Ge2C (P42/ncm); BEEF-vdW; volume per atom: 16.5 A^3/atom
LiCuHfSe2S (Cmcm); r2SCAN; formation enthalpy: -1.22 eV/atom
BaGa2Ge2O8 (C2/c); r2SCAN (remark: or more); hole effective mass in the heaviest direction: 50 mₑ
CrB-type strontium monosilicide; r2SCAN; ω_log (r2SCAN): 19.3 meV; λ⟨ω²⟩: 102 meV²
RbAlSiTe4 (I222); r2SCAN; high-frequency dielectric constant ε∞ (r2SCAN): 5.43
SrY2Se4 (P2/m); r2SCAN+rVV10, averaged at 300 K; mean hole effective mass mh*: 0.83 mₑ
NiAs-type manganese selenide (P63/mmc); r2SCAN; electron effective mass for density of states calculations: 3.13 mₑ; effective electron mass mn* in the direction of lowest mass: 0.65 mₑ; heaviest principal electron mass: 4.16 mₑ; interband spacing to the next-higher band at the electron band edge: 1.37 eV; DOS effective mass md* for holes: 0.78 mₑ; effective hole mass mh* along the direction of smallest mass: 0.32 mₑ
C14 YOs2; r2SCAN; calculated Eg: 0.00 eV [experiment: band gap 0 eV (a metal, no gap)]